YAlO₃ (yttrium aluminum oxide) [R-3c, rhombohedral] | DFT-LDA | volume per atom 9.7 Å^3/atom [lab value: YAlO3 (P63/mmc): volume = 12.34 Å³/atom (diffraction)]
cubic perovskite SrNbO₃, (001) biaxial strain, ε = +1.2% | AM05 (remark: doubtful: the k-mesh, or the interpolation on it, may be too coarse) | DOS(E_F) 0.255 states/eV per atom
SiSn [Cm, monoclinic] | DFT (PBEsol) | avg. NN distance at the Sn site (4 neighbors) 2.674 Å
ZrSnS₂Se₂, nanosheet | DFT (PBE) | work function φ 5.86 eV
CsO3Cl [R3m] | DFT (PBE) (remark: doubtful) | c-axis length 8.884 Å [lab value: a = 6.424, c = 8.254 Å (298 K, X-ray diffraction)]
GeZrO₄ [P-4m2, tetragonal] | DFT (PBE) (remark: doubtful) | average ε_∞ 6.136 | long-wavelength refractive index n_∞ averaged over polarisation directions 2.477
SrCaRu₂O₆ (strontium calcium ruthenium oxide) [P4/mmm, tetragonal], under 8 GPa pressure | DFT (PBEsol) (remark: doubtful) | D(E) averaged from about 0.2 eV below to about 0.2 eV above E_F 0.503 states/eV per atom | largest atomic spin magnetic moment 1.111 μ_B
Zr3HfO8 [P4/mmm], at 4.5 GPa | DFT-LDA (remark: doubtful) | harmonic average of the effective mass of holes over crystal directions 0.706 m_0
rhombohedral Sb₂Se₃ | PBE+D3(BJ) | polycrystalline shear modulus in the Voigt-Reuss-Hill approximation 26.69 GPa | VRH Young's modulus 65.94 GPa | elastic constant C11 94.21 GPa | elastic constant C12 25.16 GPa | elastic constant C13 25.74 GPa | elastic constant C33 49.06 GPa
intermetallic MnFe₄Pt₂Pd₃ [Pm, monoclinic] | DFT (PBE) | crystallographic density D_x 11.61 g/cm^3 | average distance from each atom to its closest neighbor 2.668 Å | lattice constant a 6.643 Å | b 2.758 Å | c-axis length 7.943 Å | β (conventional cell) 103.9 deg
intermetallic LiCd [Fd-3m, cubic], keeping the LiAl lattice | DFT (PBE) | D(E) averaged from about 0.2 eV below to about 0.2 eV above E_F 0.297 states/eV per atom | average Fermi velocity 11.01 10⁵ m/s
Na3NbS4 [I-43m] | r2SCAN meta-GGA | crystallographic density D_x 2.660 g/cm^3 | average distance from each atom to its closest neighbor 2.524 Å | lattice constant a 7.128 Å | avg. NN distance at the Nb site (4 neighbors) 2.286 Å